First-principles data

Experimentally, PtP2 (Pa-3) has a density of 9.01 g/cm³ (298 K) and a = 5.696 Å. DFT (PBE) predicts that pyrite-type PtP2 has a D_calc of 8.985 g/cc, a mean nearest-neighbour (NN) spacing of 2.268 Å, a lattice parameter along the a axis of 5.749 Å and a mean P-site bond distance (CN = 4) of 2.359 Å.

DFT (PBE) gives WMoN2 in P63/mmc, No. 194 a D_calc of 12.50 g/cc, a mean nearest-neighbour (NN) spacing of 2.170 Å, a lattice parameter along the a axis of 2.866 Å, a cell parameter along the c axis of 11.49 Å and a mean W-site bond distance (CN = 6) of 2.147 Å.

rev-vdW-DF2 predicts that AlB3N2As2 in Pmm2, No. 25 has a D_calc of 3.612 g/cc, a mean nearest-neighbour (NN) spacing of 1.633 Å, a lattice parameter along the a axis of 3.162 Å, a lattice parameter b of 6.274 Å, a cell parameter along the c axis of 5.499 Å and a mean first-shell distance ⟨R⟩ for the As site of 1.989 Å.

DFT (PBE) gives In3Ga2N2As3 in R3m a D_calc of 5.626 g/cc, a mean nearest-neighbour (NN) spacing of 2.301 Å, a lattice parameter along the a axis of 3.911 Å, a cell parameter along the c axis of 49.24 Å and a mean N-site bond distance (CN = 4) of 2.258 Å.